Simulation summary

[DD-RSH-CAM] AlVO4 in Pnc2: calculated largest E_g near the Fermi energy = 4.416 eV, calculated E_gap (HOMO-LUMO) = 4.416 eV
[DFT (r2SCAN)] Au3Ag2In2 in C2/m: density of states N(E) averaged over approximately E_F ± 0.2 eV = 0.296 states/eV per atom
[DFT (r2SCAN)] CsNiI3 in P63/mmc, (10-10) surface, 13.7 Å film (remark: not the ground state): electron affinity χ = 3.7 eV
[DFT (LDA)] ZrRhNiIn in F-43m, neutral Rh vacancy, 32-atom supercell: density of states N(E) averaged over approximately E_F ± 0.4 eV = 0.763 states/eV per atom
[HSE12s] Ta2PdS6 in C2/m (remark: doubtful): calculated band gap = 0.4 eV; vs experimental value: Ta2PdS6 (C2/m): band gap = 0.82 eV (nanostructure, 3 layers)
[DFT (r2SCAN)] LaNiN in P42/mmc: density of states N(E) averaged over approximately E_F ± 0.4 eV = 0.474 states/eV per atom
[MS-B86bl] ordered Ga0.4Al0.6P in I-4m2, Ge dopant on a P site (site 1 of 3), sublattice concentration 1/25 (remark: doubtful: it includes the strain energy of another functional's geometry): substitution energy = 2.4 eV
[DFT (PBEsol)] Ti5Ge2Si in Fmmm, neutral Si on the Ge site, 32-atom supercell, referenced to the pure elements: energy of formation = -0.3 eV
[DFT (PBEsol)] SrCa2Ga2 in I4/mmm, Ba substituting for Sr, 1 in 5: substitution energy = 0.0 eV
[hybrid DFT (HSE06)] GST-124 (GeSb2Te4) in Pbam, 2D slab, 2L: electron affinity χ = 3.8 eV
[SG4] KNa2Au3AsP in R3m: Debye temperature from elastic constants = 171.6 K
[DFT (PBEsol)] NbNi5 in F-43m, vanadium dopant on a Nb site, sublattice concentration 1/4: substitution energy = 1.1 eV
[DFT (r2SCAN)] Sc2IrCo in Fm-3m, (110) face, 6.7-Å-thick slab (remark: doubtful): total magnetic moment per atom = 0.2 μ_B/atom
[DFT (PBEsol)] WPtAu in P4/nmm, (110) face, 9.8-Å-thick slab: density of states N(E) averaged over approximately E_F ± 0.2 eV = 0.652 states/eV per atom
[DFT (PBEsol)] MgAg2GeTe4 in I-42m, (100) face, 6.3-Å-thick slab: calculated band gap = 1.4 eV
[DFT (PBEsol)] ZnCd3Ge4N8 in P1: cell volume per atom = 13 Å3/atom